Calculated properties

Ag3Bi (space group Pmm2) by DFT (PBEsol) => average volume per atom 20.0 Å^3/atom
ordered W0.5Mo0.5S0.5Te1.5 (space group Pmc21), +1% (001) biaxial strain by rev-vdW-DF2 => computed E_gap 0.55 eV
tantalum(III) nitride (space group I41md), +1% (001) biaxial strain by DFT (r2SCAN) => computed E_gap 0.79 eV; vs measured: unstrained TaN (ε, hexagonal B35): band gap = 0 eV (a metal, no gap)
Ta2W3CN4 (space group Amm2), uniaxial [001] strain of +1% by optB88-vdW => average DOS within approximately ±0.2 eV of the Fermi level 0.335 states/eV per atom
L10 NiFe (space group P4/mmm) by DFT (PBEsol) => average DOS within approximately ±0.2 eV of the Fermi level 0.647 states/eV per atom, mean Fermi velocity ⟨vF⟩ 4.595 10⁵ m/s, spin polarisation in the vicinity of the Fermi level -43.47 %, highest spin magnetic moment among all atomic sites 2.668 μB; vs measured: Fe0.5Ni0.5 (alloy, Fm-3m): ordered moment = 2.54 μB (single crystal, for Fe, 300 K, disordered, neutron scattering)
Sr4V3O10 (space group I4/mmm) by DFT (PBE) => average volume per atom 12.3 Å^3/atom
MgZnHfSnO6 (space group R3), uniaxial [0001] strain of +2.4% by PET-MAD-S 1.6 (machine-learned potential) => average volume per atom 11.5 Å^3/atom
MnFePtNi9 (space group P4mm), +1% (110) biaxial strain by DFT (PBE) => unit-cell edge length a 3.599 Å, lattice constant c 10.88 Å, calculated density 9.826 g/cm³, ⟨dNN⟩ 2.515 Å, minimum first-shell distance around Fe 2.506 Å, longest center-to-vertex distance in the Fe coordination polyhedron 2.566 Å
ordered H2Mg0.5Cd0.5O2, freestanding sheet, both in-plane lattice constants changed by +1% by DFT (r2SCAN) => thickness d from the bottommost to the topmost atom 4.088 Å, minimum first-shell distance around O 0.961 Å, longest center-to-vertex distance in the O coordination polyhedron 0.962 Å
hexagonal dinickel phosphide, [0001] axis strained by -3.6%, remaining dimensions unchanged by DFT (r2SCAN) => average DOS within approximately ±0.2 eV of the Fermi level 0.522 states/eV per atom, axial stress under uniaxial loading (tensile positive) -10.22 GPa
bismuth antimonide (space group R3m), uniaxial [0001] strain of +4.5% by DFT (PBEsol) (remark: without LO-TO splitting) => highest optical phonon frequency at Γ 130 cm-1
ε-Cu3Sn (space group Pmmn), -1.2% (001) biaxial strain by DFT (PBE) => average DOS within approximately ±0.2 eV of the Fermi level 0.264 states/eV per atom
ordered Ge0.25Si0.75O2 (space group Immm) by DFT (r2SCAN) => computed E_gap 4.65 eV
Li8GeO6 (space group P63cm), +3% uniaxial strain along [1-100] by DFT-LDA => ⟨ε⊥⟩ -0.714 %
AuCu3Ge4 (space group P2/m), in the unit cell of AuCu3Sn4 by DFT (PBEsol) => ⟨dNN⟩ 2.610 Å, average distance from the Ge site to its 6 nearest neighbors 2.735 Å
Sc4InN5 (space group R-3m) by DFT (PBEsol) => average volume per atom 11.5 Å^3/atom
tetragonal strontium zirconium trioxide, -1.2% (001) biaxial strain by DFT (PBEsol) => strain component in the direction normal to (001) 0.643 %
lithium nitrate (space group R-3c) by MACE-MPA-0 (machine-learned potential) => VRH shear modulus G 25.86 GPa, polycrystalline Young's modulus (Hill) 64.63 GPa, elastic stiffness constant C11 88.97 GPa, elastic stiffness constant C12 30.26 GPa, elastic stiffness constant C13 17.13 GPa, elastic stiffness constant C33 82.40 GPa
L11 PtCu (space group R-3m), at 3 GPa by DFT (PBEsol) => average volume per atom 13.2 Å^3/atom
WMo7N8 (space group P-6m2) by MACE-MPA-0 (machine-learned potential) (remark: without LO-TO splitting) => highest optical phonon frequency at Γ 622 cm-1
W4S3Se4Te (space group P3m1), at 2 GPa by r2SCAN+D3(BJ) => volume strain εV -3.708 %
vacancy-ordered double perovskite Rb2SnBr6 (space group Fm-3m) by DFT (PBE) => B0 10 GPa; vs measured: bulk modulus = 13.3 GPa (Brillouin scattering / ultrasonics)
CaZn3O4 (space group Amm2) by MACE-MPA-0 (machine-learned potential) => frequency of the lowest Γ-point optical mode (negative values denote imaginary frequencies) 50.87 cm-1
NbW2MoTe8 (space group Pmm2) by optB86b-vdW (remark: doubtful: it includes the strain energy of another functional's geometry) => formation energy -0.19 eV/atom